DFT results

CoCu (P-6m2), +0.75% equibiaxial strain in (10-10) by LDA -> net moment 0.72 μB/atom
CuInSSe (Pmm2), -0.75% uniaxial strain along [100] by MACE-MPA-0 (machine-learned potential) -> energy relative to the unstrained cell 0.253 meV/atom, uniaxial stress, positive in tension -0.460 GPa
CdPbSSe (R3m) by PBE -> hole mass (harmonic mean over directions) 0.499 m_e
SrCaSn2O6 (Fm-3m) by PBEsol (remark: doubtful) -> theoretical band gap 1.48 eV
Sr2PtTeO6 (I4/m) by PBEsol (remark: doubtful: the gap is so narrow that the bands may be crossed or inverted) -> theoretical band gap 0.11 eV
ZnBi2SnO6 (R3) by PBEsol -> mean electron mass 1.07 m_e
Li8SnO6 (P63cm) by PBEsol -> volume 9.9 Å³/atom; vs measured: Li8SnO6 (R-3): volume = 8.77 Å³/atom (diffraction)
K2NiF4-type K2MnF4, +1% equibiaxial strain in (001) by SevenNet-l3i5+D3(BJ) (machine-learned potential) -> energy relative to the unstrained cell 0.856 meV/atom, mean in-plane stress, positive in tension 0.792 GPa
ZrN (F-43m) by PBE -> density of states within about 0.2 eV of the Fermi level 0.352 states/eV per atom, mean Fermi velocity 6.606 10⁵ m/s
MoB2 (P63/mmc) by PET-OMat-S (machine-learned potential) -> volume 9.5 Å³/atom; vs measured: MoB2 (P6/mmm): volume = 8.27 Å³/atom (diffraction)
CuAu-ordered In0.5Ga0.5Sb (P-4m2), +2% equibiaxial strain in (001) by LDA -> volume 31.3 Å³/atom
BaFe2S3 (Cmcm), -0.75% uniaxial deformation along [100] by PBE (remark: doubtful) -> volume 20.2 Å³/atom; vs measured: unstrained BaFe2S3 (Cmcm): volume = 21.70 Å³/atom (diffraction)
Na2TaNbO6 (C2) by HSE06@PBE -> theoretical band gap 5.88 eV
Sn2Si2CGe3 (R3m), -3% biaxial strain in the (0001) plane by PBEsol -> strain normal to the (0001) plane 1.423 %
ordered In0.25Ga0.75N (P3m1) by HSE06 -> theoretical smallest direct gap 1.714 eV; vs measured: In0.25Ga0.75N (alloy, wurtzite, P63mc): band gap = 2.71 eV (film, spectroscopic ellipsometry)
Ba2SeS (P4/mmm), +3.6% biaxial strain in the (001) plane by rev-vdW-DF2 -> lowest optical phonon at the zone centre (negative if imaginary) 53.40 cm⁻¹
NbMoN2 (Cm), -1% equibiaxial strain in (001) by PET-MAD-S 1.6 (machine-learned potential) -> energy relative to the unstrained cell 4.210 meV/atom, mean in-plane stress, positive in tension -6.397 GPa
spinel CdCr2S4, magnetic ordering: ferromagnetic by LAK (remark: doubtful: it includes the strain energy of another functional's geometry) -> energy of formation -1.03 eV/atom
Mn5CdTe (P4/mmm) by PBEsol -> density 7.830 g/cm³, mean distance to the nearest neighbour 2.679 Å, lattice constant a 3.802 Å, lattice constant c 7.552 Å, mean distance from the Te site to its 8 nearest neighbours 2.679 Å
In2NAs (R3m), +3% biaxial strain in the (11-20) plane by PBE (remark: doubtful) -> mean Fermi velocity 3.689 10⁵ m/s
Ru3Co (R-3m), cell parameters taken from Ru3Rh by PBEsol -> mean Fermi velocity 4.268 10⁵ m/s, spin polarisation near the Fermi level -15.71 %, Drude plasma energy (mean over directions) 7.875 eV, Drude plasma energy (in the basal plane) 8.334 eV, Drude plasma energy (along c) 6.864 eV, resistivity times mean free path, ρλ (mean over directions) 4.531 10⁻¹⁶ Ω m²
MgO (P42/mnm), -1% uniaxial deformation along [001] by SevenNet-l3i5+D3(BJ) (machine-learned potential) -> volume 12.4 Å³/atom; vs measured: unstrained MgO (Fm-3m): volume = 9.33 Å³/atom (diffraction)
BP (R3m) by rVV10 -> shear modulus (Hill average) 43.84 GPa, Young's modulus (Hill average) 108.2 GPa, elastic constant C11 389.6 GPa, elastic constant C12 102.2 GPa, elastic constant C13 -0.57 GPa; vs measured: BP (F-43m): shear modulus = 136 GPa, Young's modulus = 362 GPa (polycrystal, nanoindentation)
ScH2F (P4/mmm) by r2SCAN -> density 1.809 g/cm³, mean distance to the nearest neighbour 1.957 Å, lattice constant a 3.877 Å, lattice constant c 4.029 Å, mean distance from the Sc site to its 4 nearest neighbours 1.938 Å
HfSe2, sheet by RPBE -> ionization energy 5.72 eV
Al8BSi5 (R-3m) by PET-OMat-S (machine-learned potential) -> volume 20.0 Å³/atom
CaF2-type CoSi2, +0.5% uniaxial deformation along [111] by PBEsol (remark: without LO-TO splitting) -> top optical phonon 344 cm-1
Co2FeAl (Fm-3m) by PBE -> net moment 1.25 μB/atom; vs measured: saturation moment per atom = 1.38 μB (at 4.2 or 5 K)
GaTe, sheet by PBEsol -> ionization energy 5.32 eV
HfNbS4, sheet, biaxial in-plane strain ε = -2% by PET-OMAD-S (machine-learned potential) -> energy relative to the unstrained cell 8.062 meV/atom, mean in-plane stress, positive in tension -1.937 N/m
Ta3Cu (Pm-3m) by EAM (force field) -> elastic constant C11 63.76 GPa, elastic constant C12 172.8 GPa, elastic constant C44 103.2 GPa
AuAg2Sn (Ama2) by SevenNet-l3i5 (machine-learned potential) (remark: without LO-TO splitting) -> top optical phonon 127 cm-1